## CuAu-I ordered GaInAs2 (space group P-4m2), -0.5% biaxial strain in the (001) plane
GGA-PBEsol results
lattice parameter a: 4.127 Å
c: 5.932 Å
crystal density: 5.494 g/cc
mean nearest-neighbour distance: 2.509 Å
shortest center-to-vertex distance in the As coordination polyhedron: 2.475 Å
distance from As to its farthest first-shell neighbor: 2.611 Å

## cubic CFe3Ga2 (space group P4132)
GGA-PBE results
lattice parameter a: 6.396 Å

## Janus SSeSn (space group P3m1), -1% biaxial strain in the (0001) plane
PBE+D3(BJ) results
lattice parameter a: 3.716 Å
c: 5.965 Å
crystal density: 5.348 g/cc
mean nearest-neighbour distance: 2.633 Å
shortest center-to-vertex distance in the Sn coordination polyhedron: 2.604 Å
distance from Sn to its farthest first-shell neighbor: 2.691 Å

## tetragonal Ca2MnMoSb4 (space group P-4m2), at 6 GPa
GGA-PBE results
remark: doubtful
lattice parameter a: 4.183 Å
c: 10.37 Å
crystal density: 6.571 g/cc
mean nearest-neighbour distance: 2.876 Å
mean Mn-site bond distance (CN = 8): 2.832 Å

## Zn3STe2 (space group Cm), -1.5% biaxial strain in the (010) plane
GGA-PBE results
lattice parameter a: 7.144 Å
cell length b: 12.71 Å
c: 7.144 Å
crystal density: 5.246 g/cc
mean nearest-neighbour distance: 2.469 Å
shortest center-to-vertex distance in the Te coordination polyhedron: 2.571 Å

## tetragonal O9Re2W (space group P4/mmm)
GGA-PBEsol results
lattice parameter a: 3.780 Å
c: 11.34 Å
crystal density: 7.175 g/cc
mean nearest-neighbour distance: 1.885 Å

## orthorhombic GaInSeTe (space group Ima2), +1% uniaxial strain along [100]
r²SCAN results
lattice parameter a: 6.586 Å
cell length b: 8.379 Å
c: 8.338 Å
crystal density: 5.646 g/cc
mean nearest-neighbour distance: 2.706 Å
shortest center-to-vertex distance in the In coordination polyhedron: 3.293 Å

## tetragonal Mn2NdSi2 (space group I4/mmm)
GGA-PBEsol results
lattice parameter a: 3.873 Å
c: 10.45 Å
crystal density: 6.572 g/cc
mean nearest-neighbour distance: 2.481 Å
shortest center-to-vertex distance in the Nd coordination polyhedron: 3.028 Å
distance from Nd to its farthest first-shell neighbor: 3.253 Å
lab value: a = 4.011, c = 10.552 Å (diffraction)

## rhombohedral H2MoO6Sn (space group R-3)
GGA-PBE results
lattice parameter a: 4.686 Å
c: 14.30 Å
crystal density: 5.729 g/cc
mean nearest-neighbour distance: 1.563 Å

## hexagonal BiNa6P (space group P-6m2), +1.5% biaxial strain in the (0001) plane
GGA-PBEsol results
lattice parameter a: 5.260 Å
c: 9.177 Å
crystal density: 2.854 g/cc
mean nearest-neighbour distance: 2.959 Å
shortest center-to-vertex distance in the Bi coordination polyhedron: 3.037 Å
distance from Bi to its farthest first-shell neighbor: 3.473 Å

## trigonal CGe2Si2Sn (space group P3m1), at 15 GPa
r²SCAN results
lattice parameter a: 3.608 Å
c: 18.25 Å
crystal density: 5.364 g/cc
mean nearest-neighbour distance: 2.137 Å
shortest center-to-vertex distance in the C coordination polyhedron: 1.855 Å
distance from C to its farthest first-shell neighbor: 1.857 Å

## tetragonal Hf2NbS8Zr (space group P-42m), at 5 GPa
LDA results
lattice parameter a: 6.012 Å
c: 6.067 Å
crystal density: 6.039 g/cc
mean nearest-neighbour distance: 2.440 Å
mean Nb-site bond distance (CN = 4): 2.351 Å

## tetragonal Sb2SnZn (space group I-42d)
GGA-PBE results
lattice parameter a: 6.386 Å
c: 12.84 Å
crystal density: 5.425 g/cc
mean nearest-neighbour distance: 2.725 Å
lab value: a = 6.273, c = 12.546 Å (chalcopyrite, 298 K), density 5.752 g/cm³ (chalcopyrite, X-ray)

## trigonal Bi6Se5Te (space group P3m1), -1% biaxial strain in the (0001) plane
PBE+D3(BJ) results
lattice parameter a: 4.210 Å
c: 23.13 Å
crystal density: 8.307 g/cc
mean nearest-neighbour distance: 2.958 Å
shortest center-to-vertex distance in the Te coordination polyhedron: 3.044 Å
distance from Te to its farthest first-shell neighbor: 3.044 Å

## W3MoGeSi7 (space group Pm)
r²SCAN results
lattice parameter a: 4.540 Å
cell length b: 4.563 Å
c: 7.892 Å
crystal density: 9.310 g/cc
mean nearest-neighbour distance: 2.586 Å
∠(a, c) of the conventional cell: 90.30 °

## monoclinic O3SnZn (space group C2/m), +1% uniaxial strain along [010]
GGA-PBEsol results
lattice parameter a: 12.80 Å
cell length b: 3.273 Å
c: 6.058 Å
crystal density: 6.262 g/cc
mean nearest-neighbour distance: 1.962 Å
shortest center-to-vertex distance in the O coordination polyhedron: 1.918 Å

## Sc2Fe3CrSi4 (space group Pma2)
GGA-PBE results
lattice parameter a: 4.970 Å
cell length b: 7.141 Å
c: 7.494 Å

## rhombohedral HfO6SnZn2 (space group R3), -0.8% biaxial strain in the (11-20) plane
GGA-PBEsol results
lattice parameter a: 5.250 Å
c: 14.07 Å
crystal density: 7.715 g/cc
mean nearest-neighbour distance: 1.995 Å
shortest center-to-vertex distance in the Zn coordination polyhedron: 1.974 Å
distance from Zn to its farthest first-shell neighbor: 1.998 Å

## orthorhombic BaO6PbTi2 (space group Pmm2), -1.5% biaxial strain in the (001) plane
GGA-PBEsol results
lattice parameter a: 3.874 Å
cell length b: 7.733 Å
c: 4.241 Å
crystal density: 7.009 g/cc
mean nearest-neighbour distance: 2.024 Å
shortest center-to-vertex distance in the Ba coordination polyhedron: 2.745 Å

## BaSrZr2O6 (space group P4/mmm), at 4 GPa
GGA-PBE results
lattice parameter a: 4.170 Å
c: 8.339 Å
crystal density: 5.763 g/cc
mean nearest-neighbour distance: 2.248 Å
shortest center-to-vertex distance in the Zr coordination polyhedron: 2.057 Å
distance from Zr to its farthest first-shell neighbor: 2.113 Å

## monoclinic HfSe4V (space group P2/m), +0.75% biaxial strain in the (100) plane
PBE+D3(BJ) results
lattice parameter a: 5.901 Å
cell length b: 3.559 Å
c: 6.186 Å
crystal density: 6.970 g/cc
mean nearest-neighbour distance: 2.554 Å
shortest center-to-vertex distance in the Hf coordination polyhedron: 2.636 Å

## orthorhombic CoFe2NiPd2 (space group Amm2)
GGA-PBE results
lattice parameter a: 3.754 Å
cell length b: 3.698 Å
c: 11.11 Å
crystal density: 9.518 g/cc
mean nearest-neighbour distance: 2.577 Å
shortest center-to-vertex distance in the Fe coordination polyhedron: 2.547 Å

## tetragonal CHfNTi (space group P4/mmm)
GGA-PBE results
lattice parameter a: 3.182 Å
c: 4.409 Å
crystal density: 9.385 g/cc
mean nearest-neighbour distance: 2.205 Å
shortest center-to-vertex distance in the Hf coordination polyhedron: 2.205 Å
distance from Hf to its farthest first-shell neighbor: 2.250 Å

## Sr3Ru2MnO9 (space group P63mc)
PBE+U results
lattice parameter a: 5.661 Å
c: 14.05 Å